Cu₂AuSbS₄ (No. 121), Ni substituting for Au (Ni_Au), 1 of 4 replaced / PET-OMat-S (machine-learned potential) / substitution energy: -0.67 eV
Al₄Pt₂Mn (No. 166), (0001) surface, 13.5-Å-thick slab / DFT (LDA) (remark: doubtful: it includes the strain energy of another functional's geometry) / surface energy: 1.66 J/m²
Zn₁₂Ag₃Ti (No. 123), neutral vacant Zn site (Va_Zn) (site 1 of 5), 32-site supercell / DFT-r2SCAN / density of states within about 0.4 eV of the Fermi level: 0.326 states/eV per atom
WMnGa₂O₈ (No. 65) / DFT-PBEsol (remark: without LO-TO splitting) / highest zone-center phonon frequency: 852 cm⁻¹
AgSeO3 (P-1) / HSE06+D3(BJ) / calculated band gap: 0.65 eV
InAu₃Pd₂ (No. 70), neutral vacant In site (Va_In), 36-site supercell / GAM / density of states within about 0.4 eV of the Fermi level: 0.333 states/eV per atom
Al₂Ti (No. 141), (001) surface, 6.0-Å-thick slab / EAM (force field) / surface energy: 1.08 J/m²
NiPd₄Mg₅ (No. 123), (101) surface, 11.8-Å-thick slab / DFT-r2SCAN (remark: doubtful) / work function: 3.73 eV
stannite-type SnZnAg₂S₄, Mn substituting for Ag (Mn_Ag), 1 of 8 replaced / DFT-PBEsol (remark: doubtful: the moment doesn't fit the electron count, so bands are partly filled on this k-mesh) / net spin moment of the cell: 4.519 μB / largest spin moment on one atom: 3.976 μB
Au6In2Bi3Sb (Pm) / optB88-vdW / density of states within about 0.4 eV of the Fermi level: 0.361 states/eV per atom
V5Si (Cmmm), (010) surface, 18.3 Å film / MACE-MPA-0 (machine-learned potential) / surface energy: 2.86 J/m²
TaMo (Pmmm), (001) surface, 11.4 Å film / BEEF-vdW / work function: 4.90 eV
Y₂SrO₄ (No. 63), Na substituting for Sr (Na_Sr), 16.7% Na doping / DFT-HSE06 / calculated widest gap near the Fermi level: 4.308 eV / calculated gap between filled and empty levels: 0.000 eV / net spin moment of the cell: 1 μB / largest spin moment on one atom: 0.148 μB [experimental value: undoped Y2SrO4 (Pnma): band gap = 6.1 eV (vacuum-ultraviolet reflectance)]
Cu₃Co₃S₈ (No. 166) / DFT-PBEsol / density of states within about 0.4 eV of the Fermi level: 0.578 states/eV per atom
Ba3NiN2O (P4/mmm), neutral O vacancy, 28-atom cell / PBEsol+DMFT / largest lasting moment of a d shell in the paramagnet: 0.525 μB / largest instantaneous moment of a d shell: 1.060 μB
CoCrTi₂ (No. 225), (110) surface, 8.4-Å-thick slab / DFT-PBEsol / density of states within about 0.2 eV of the Fermi level: 1.055 states/eV per atom / spin polarisation near the Fermi level: -23.51 % / largest spin moment on one atom: 2.416 μB
AuCuAg₅ (No. 10) / DFT-r2SCAN / density of states within about 0.4 eV of the Fermi level: 0.255 states/eV per atom / energy of mixing from Ag5Cu2 and Ag5Au2 in the R-3m structure: -21.44 meV/atom
CrRu2 (Pnma), (100) surface, 5.1 Å film / DFT-r2SCAN / mean distance to the nearest neighbour: 2.436 Å / distance between the film's outermost nuclei: 4.092 Å / shortest distance between two atoms: 2.352 Å
In5As2Sb3 (R-3m), (11-20) surface, 8.2 Å film / DFT-HSE06 (remark: doubtful: it includes the strain energy of another functional's geometry) / surface energy: 0.33 J/m²
Ba₃SiO₅ (No. 140), Au substituting for Si (Au_Si), 1 of 4 replaced / vdW-DF-C09 / net spin moment of the cell: 1 μB / largest spin moment on one atom: 0.218 μB
Y₂CI₂ (No. 166) / r2SCAN+D3(BJ) / volume: 27.0 Å³ per atom
TaSrBa₂O₆ (No. 14) / DFT-r2SCAN / density of states within about 0.4 eV of the Fermi level: 0.982 states/eV per atom
CuZr₆Te₂ (No. 189), (101̄0) surface, 19.7-Å-thick slab / DFT-r2SCAN / mean distance to the nearest neighbour: 2.825 Å / distance between the film's outermost nuclei: 17.97 Å / shortest distance between two atoms: 2.631 Å
InAg₅ (No. 160), Hg substituting for In (Hg_In), 1 of 4 replaced / DFT-PBEsol (remark: doubtful) / substitution energy: -0.11 eV
SnGa₂La₅ (No. 140), neutral vacant La site (Va_La) (14-fold site), 32-atom cell, chemical potentials of the pure elements / DFT-PBEsol / formation energy: 1.54 eV
IrMnTaTi, (110)-cut slab, thickness ~9 Å, Pd replacing the outermost Ir atoms / DFT (LDA) / density of states within about 0.2 eV of the Fermi level: 0.676 states/eV per atom
Cd₄SSe₃ (No. 38), neutral Se antisite on the S site (Se_S), 32-site supercell / DFT (LDA) / calculated widest gap near the Fermi level: 0.336 eV / calculated gap between filled and empty levels: 0.336 eV
Zr₂IBr₅ (No. 38), S substituting for I (S_I), 1 of 4 replaced / r2SCAN+D3(BJ)-ATM / substitution energy: -0.47 eV
ZnTi₃N (No. 194), (101̄0) surface, 14.7-Å-thick slab / DFT-HSE06 / density of states within about 0.2 eV of the Fermi level: 0.374 states/eV per atom
Ca4MgTe4S (Immm) / DFT-r2SCAN / density: 4.078 g/cm³ / mean distance to the nearest neighbour: 2.993 Å / lattice constant a: 4.292 Å / lattice constant b: 6.303 Å / lattice constant c: 21.89 Å / mean distance from S to its 6 nearest neighbours: 2.959 Å
NiRhInCo₅ (No. 6) / DFT-PBEsol / density: 9.759 g/cm³ / mean distance to the nearest neighbour: 2.450 Å / lattice constant a: 4.387 Å / lattice constant b: 2.682 Å / lattice constant c: 16.54 Å / β of the conventional cell: 92.67 °
K2ScTlI6 (R3), Br substituting for I (site 2 of 2), 1 in 24 / r2SCAN+D3(BJ)-ATM (remark: doubtful: it includes the strain energy of another functional's geometry) / substitution energy: -0.54 eV